Calculated properties

[r2SCAN+rVV10] SnHPO3·H2O [#1]: heat of formation = -1.43 eV atom⁻¹
[hybrid DFT (HSE06)] TlAuSe [#63]: heat of formation = -0.29 eV atom⁻¹
[hybrid DFT (HSE06)] BaCu2Se2 [#62]: heat of formation = -1.11 eV atom⁻¹
[DFT (r2SCAN)] Li3In2Sn [#164]: heat of formation = -0.34 eV atom⁻¹
[hybrid DFT (HSE06)] CsAlMo2O8 [#164]: heat of formation = -2.30 eV atom⁻¹
[r2SCAN+rVV10] Rb2Hg2PdBr8 [C2/m]: heat of formation = -0.99 eV atom⁻¹
[DFT (r2SCAN)] BaUO4 [#166]: heat of formation = -3.37 eV atom⁻¹; vs lab value: BaUO4 (Pbcm): formation enthalpy -1997.1 kJ/mol
[DFT (r2SCAN)] Mg3Pt [#140]: heat of formation = -0.50 eV atom⁻¹; vs lab value: Mg3Pt (P63cm): formation enthalpy -215.6 kJ/mol (powder, 298 K, solution calorimetry)